First-principles data

According to HSE06, Ba2B3S6Cl in P-6 has an enthalpy of formation of -1.26 eV/atom.
Experimentally, O7 Tl4 V2 (P-3m1) has a volume of 18.17 Å³/atom (293 K, diffraction). At the r2SCAN+rVV10 level, O7 Tl4 V2 in P-3m1 shows a mean atomic volume of 17.7 Å3/atom.
At the r2SCAN+rVV10 level, Au2 Ba1 O28 S8 in P-1 shows a dn_avg/dP of 70.29 10⁻³ per GPa and a largest Brillouin scattering figure of merit n⁷p²/ρv of 626.3 10⁻⁹ m² s/kg.
At the Boltzmann equation in r2SCAN, with Ca's mass set to 169 level, Ca3 O6 U1 in P2_1/c (temperature: 300, mass of: Ca, mass: 169.0) shows a relative coherence contribution to the lattice thermal conductivity at 300 K (BTE, r2SCAN, one element's mass changed) of 36 %, a relative weight of four-phonon processes in the scattering of heat-conducting phonons at 300 K after changing the mass of one atomic species (r2SCAN Boltzmann transport) of 26 % and a phonon MFP at 50% κL accumulation at 300 K from the r2SCAN BTE with the atomic mass of one element modified of 1.7 nm.
At the r2SCAN+U level, Cs2 N4 Ni1 O12 in P-1 shows a calculated min. direct gap of 3.53 eV.
According to HSE06, Bi1 O2 Tl1 in P4mm has a calculated energy gap of 2.54 eV.
At the self-consistent phonons (a learned potential corrected by r2SCAN+rVV10, on DFT's structure as the potential relaxed it when warm) level, Ag1 Cl4 Pr1 in P3 (temperature: 300) shows a static ω_min in the supercell (SCPH, r2SCAN-corrected ML potential, T = 300 K) of -17 cm-1, a lowest static phonon frequency among unit-cell-doubling modes at 300 K from SCPH using an r²SCAN-corrected interatomic potential of -17 cm-1, a static frequency of the lowest Γ-point optical phonon at 300 K from SCPH with an r2SCAN-corrected potential of -12 cm-1, a lowest optical phonon frequency at q = 0 in the static limit, if the mode is polar, at 300 K from SCPH with a machine-learned potential corrected to r2SCAN of -12 cm-1, a lattice anharmonicity σ at 300 K calculated by SCPH with an r2SCAN+rVV10-corrected machine-learning force field of 0.36 and an equilibrium volume at 300 K (SCPH, r2SCAN-corrected MLIP) of 23.26 Å3/atom.
At the PBEsol, quasi-harmonic to first order level, orthorhombic Mo2NiB2 shows a direction-averaged linear CTE at 300 K from PBEsol of 5.8 ppm/K, a DFT-PBEsol average linear TEC in the range 300–1000 K of 7.0 ppm/K, a PBEsol Grüneisen parameter γ at 300 K of 1.71 and a PBEsol thermal pressure coefficient at 300 K of 5.46 MPa/K.
According to r2SCAN, Ge1 Mg2 Ru2 in I4/mmm has a mean atomic volume of 15.7 Å3/atom.
According to r2SCAN+U, CsLiMoO4 in R3 has a mean atomic volume of 19.8 Å3/atom.
According to rev-vdW-DF2, Br2 Li1 N2 Zr2 in R-3m has a density ρ of 5.16 g/cm³, an energy relative to competing phases of 177 meV atom⁻¹ and a N(EF) of 0.38 per eV per atom.
According to r2SCANh, Br2 I1 Na1 in R-3m has a net magnetic moment μ of 0.00 μB per atom.
At the HSE06 level, Al1 Ba1 H1 Si1 in P3m1 shows an enthalpy of formation of -0.51 eV/atom.
At the PBE level, Al1 Nb3 Re3 Si2 in P-62m shows a mean atomic volume of 15.3 Å3/atom.
At the r2SCAN level, Ge1 Mg1 Zn1 in P4/nmm shows a net magnetic moment μ of 0.00 μB per atom.
According to r2SCAN, Na5 O5 Ta1 in C2/c has a largest principal effective mass of holes of 36.63 m₀, a VB1–VB2 splitting at the VBM of 0.11 eV, a smallest vertical gap to the next band up among states near the conduction band edge of 0.89 eV, a minimum VB1–VB2 splitting over states near the VBM of 0.00 eV, an energy of the lowest opposite-spin conduction state above the conduction band minimum of 0.00 eV and a splitting between the spin-up and spin-down valence band maxima of 0.00 eV.